First-principles data

1. orthorhombic Nb3Mo3RuRh (Pmm2): PBEsol V/N 16 Å³/atom
2. monoclinic Pb2Sb2O7 (C2/m): HSE06 V/N 18 Å³/atom; vs measured: Pb2Sb2O7 (Fd-3m): volume 12.78 Å³/atom (diffraction)
3. hexagonal RbZnP (P63/mmc): r2SCAN V/N 26 Å³/atom
4. Cu2Ga2Se3Te (C2): PBEsol V/N 23 Å³/atom
5. orthorhombic AgIn2NiSb2 (F222): BEEF-vdW V/N 23 Å³/atom
6. orthorhombic WNbMo6 (Amm2): PET-OMAD-S (machine-learned potential) V/N 16 Å³/atom
7. orthorhombic MgLuAlO4 (Imma): PET-MAD-S 1.6 (machine-learned potential) V/N 11 Å³/atom
8. hexagonal Ti6ZnTe2 (P-62m): r2SCAN V/N 18 Å³/atom